Within DFT-PBE, the (101) tetragonal CrBe surface in P4/mmm, #123 (spin-unpolarized) is found to have a work function of 4.98 eV.
Within r2SCAN+rVV10, TaIrTe4 in Pmn21 is found to have a volume of 26.7 Å³ per atom.
BeGeCl4 in P21/m was studied in vdW-DF-cx, where its formation energy equals -1.19 eV per atom.
H|Ge2|CN at +3% strain with 19×10¹² holes per cm² was studied in VASP (PBE, rigid bands), where its Stark shift of the gap equals -44 meV and its gate voltage equals -1.57 V.
Within r2SCAN+rVV10, rhombohedral KCuSc2Te4 in R3m, #160 is found to have a magnetic moment of 0.00 μB per atom.
Within DFT-HSE06, CsYHgSe3 in Cmcm is found to have a calculated least direct gap of 2.36 eV. In experiments on it, the band gap is 2.54 eV (single crystal, (001) face, single-crystal optical absorption).
orthorhombic MoReP in Pnma, #62 was studied in DFT-r2SCAN, where its volume equals 14.0 Å³ per atom.
Within r2SCAN+rVV10, Ag2BrCl in R-3m is found to have a formation energy of -0.55 eV per atom.
rhombohedral KSbF6 in R-3, #148 was studied in DFT-r2SCAN, where its volume equals 14.9 Å³ per atom.
Within band alignment in G0W0 (on r2SCAN's bands), the (100) defect chalcopyrite ZnGa2Se4 surface is found to have an ionisation energy by G0W0 of 7.57 eV and an electron affinity by G0W0 of 4.64 eV.
LiVO3·H2O in P21 was studied in DFT-r2SCAN, where its magnetic moment equals 0.00 μB per atom.
BaSrPtSb in F-43m was studied in r2SCAN+rVV10, where its calculated band gap equals 0.00 eV.
Within r2SCAN+rVV10, B2 FeRh is found to have a largest atomic moment of 3.42 μB, a magnetisation of 1.94 T, a size of the spin polarisation at Fermi level of 82 % and a lead of parallel spins over the best other order of 25 meV per magnetic atom. When it is measured, the ordered moment is 3.3 μB (for Fe, in the antiferromagnetic phase, by neutron diffraction) and the saturation moment per atom is 1.85 μB (CsCl-type, polycrystal, 52.0 at.% Rh; high-temperature ferromagnetic phase, extrapolated to 0 K, magnetization).
orthorhombic PrSmThAl4 in Imm2, #44 was studied in DFT-r2SCAN, where its volume equals 26.1 Å³ per atom.
Within band alignment in G0W0 (on r2SCAN's bands), the (102) surface of Zn2GeSe4 in I-42m is found to have an ionisation energy by G0W0 of 7.16 eV and an electron affinity by G0W0 of 4.26 eV.
C15 CaIr2 in Fd-3m was studied in DFT-r2SCAN, where its calculated band gap equals 0.00 eV. Measurements on it find a band gap of 0 eV (a metal, no gap).